{"compound": "orthorhombic antiperovskite Sr3SiO", "method": "r2SCAN", "volume per atom [Å³ per atom]": 26, "measured": "volume = 25.54 Å³/atom (diffraction)"}
{"compound": "As2 Se6 Sn1 Tl2", "space_group": "P-3", "method": "r2SCAN+rVV10", "volume per atom [Å³ per atom]": 28}
{"compound": "Ba1 Ca2 P2", "space_group": "P-3m1", "method": "r2SCAN+rVV10", "volume per atom [Å³ per atom]": 31}
{"compound": "H3 Li1 Ni2 O14 P4", "space_group": "Cc", "method": "r2SCAN+U", "volume per atom [Å³ per atom]": 11}